Ga7P2As3Sb2 in Cm, at 0.5 GPa by DFT-r2SCAN → calculated energy gap 0.57 eV
Mg6S2SeTe3 in P31m by DFT-HSE06 → calculated energy gap 2.45 eV
AsBi in C2/m by N12-SX → calculated energy gap 0.00 eV
P14SnZn in Pnma, ε_[010] = +1.5%, uniaxial by DFT-HSE06 → calculated energy gap 1.91 eV [lab value: unstrained P14SnZn (Pnma): band gap 1.6 eV]
C7H6N4S in P-1, at 1.5 gigapascals by DD-RSH-CAM → calculated energy gap 4.00 eV
ordered SrSi0.5Ge0.5H6 in R-3m, +1.2% (0001) biaxial strain by DD-RSH-CAM → calculated energy gap 2.55 eV
alpha-cristobalite GeO2 in P4_12_12, ε_[110] = -2.4%, uniaxial by DFT-HSE06 → calculated energy gap 5.33 eV [lab value: unstrained GeO2 (rutile, P42/mnm): band gap 4.68 eV]
Hf2Te6Ti in C2/m by rev-vdW-DF2 → calculated energy gap 0.00 eV
PdS2 in Pnnm, +3.6% biaxial strain in the (100) plane, other dimensions held by revTPSS → calculated energy gap 0.00 eV [lab value: unstrained PdS2 (Pbca): band gap 0.7 eV]
wolframite InTaO4 in P2/c, +0.75% shear strain between [100] and [010] by HSE06@PBE → calculated energy gap 5.45 eV
La3NbO7 in Pnma by DFT-HSE06 → calculated energy gap 4.41 eV [lab value: La3NbO7 (phase not stated): band gap 3.9 eV (powder)]
bronze-phase O2Ti, ε_[100] = +1%, uniaxial by DFT-r2SCAN → calculated energy gap 3.21 eV [lab value: O2Ti (O2Ti (B), C2/m): band gap 3.0 eV (n-type)]